DFT results

barium yttrium tantalate in Fm-3m, No. 225 by r²SCAN+D3 -> high-frequency dielectric constant 4.26
BiMn2O5 in Pbam, No. 55, structure relaxed with r2SCAN+D4 by hybrid DFT (HSE06) (remark: on the structure from r²SCAN+D4) -> high-frequency dielectric constant 6.35
kotoite (trimagnesium diborate), structure relaxed with r2SCAN+D4 by DFT (r2SCAN) -> high-frequency dielectric constant 2.75
berndtite (stannic sulfide) in P-3m1, No. 164, lattice parameters and atomic positions from r2SCAN+rVV10 by r²SCAN with spin-orbit coupling, by independent particles and with the shift to HSE06's gap -> high-frequency dielectric constant 6.95 [measured: electronic permittivity 7.6 (in the basal plane)]
rutile-type manganous fluoride, geometry optimized at the r²SCAN+U level by r²SCAN+U with independent particles and HSE06's gap -> high-frequency dielectric constant 2.24 [measured: electronic permittivity 2.25 (rutile, single crystal, along c, infrared reflectivity)]
BaSO4 in Pnma by DFT (LDA) -> high-frequency dielectric constant 3.00
B1 rubidium fluoride by PBE+D3 -> high-frequency dielectric constant 2.09 [measured: electronic permittivity 1.86 (rocksalt, long-wavelength electronic)]
chalcopyrite ZnSiAs2 in I-42d by r²SCAN+D3 -> high-frequency dielectric constant 10.9 [measured: electronic permittivity 10.308 (in the basal plane)]
Sr5Nb4O15 in P-3c1, No. 165 by DFT-PBE -> high-frequency dielectric constant 4.84
bismuth tellurium iodide in P3m1, No. 156 by DFT (LDA) -> high-frequency dielectric constant 14.4 [measured: electronic permittivity 19 (in the basal plane)]
cryolite (sodium aluminum hexafluoride), lattice parameters and atomic positions from r2SCAN+rVV10 by DFT (r2SCAN) -> high-frequency dielectric constant 1.84
β-dimagnesium silicide, using the r²SCAN-relaxed structure by hybrid DFT (HSE06) (remark: on the structure from r²SCAN) -> high-frequency dielectric constant 12.9 [measured: electronic permittivity 13.3 (300 K, quoted from Madelung's handbook)]
wurtzite zinc monoxide in P6_3mc, No. 186 by DFT (LDA) -> high-frequency dielectric constant 5.08 [measured: electronic permittivity 3.75 (wurtzite)]
inverse spinel cobalt gallate in Imma, No. 74 by HSEsol -> high-frequency dielectric constant 3.92
rock-salt PbSe in Fm-3m, on the r2SCAN+rVV10 structure by r²SCAN+rVV10 with independent particles and G0W0's gap -> high-frequency dielectric constant 16.0 [measured: electronic permittivity 22.9 (NaCl type, 300 K)]
antifluorite dimagnesium germanide by DFT (r2SCAN) -> high-frequency dielectric constant 12.6 [measured: electronic permittivity 13.9]
double perovskite Ba2MgWO6 in Fm-3m by hybrid DFT (HSE06) -> high-frequency dielectric constant 4.04
hedenbergite (CaFeSi2O6) by PBE+D3 -> high-frequency dielectric constant 15.0
La2MgTiO6 in P21/c by hybrid DFT (HSE06) -> high-frequency dielectric constant 4.46
rock-salt nickelous oxide, lattice parameters and atomic positions from r2SCAN+rVV10 by hybrid DFT (HSE06) (remark: on the structure from r²SCAN+rVV10) -> high-frequency dielectric constant 5.12 [measured: electronic permittivity 5.4]
zinc-blende aluminium arsenide by HSE06+D3 -> high-frequency dielectric constant 8.05 [measured: electronic permittivity 8.16]
diopside (calcium magnesium disilicate) in C2/c, No. 15 by DFT (LDA) -> high-frequency dielectric constant 3.07
CaCuP2O7 in P2_1/c, No. 14 by HSE06+D3 -> high-frequency dielectric constant 2.85
hexagonal cadmium monosulfide by HSEsol -> high-frequency dielectric constant 5.22 [measured: electronic permittivity 5.2]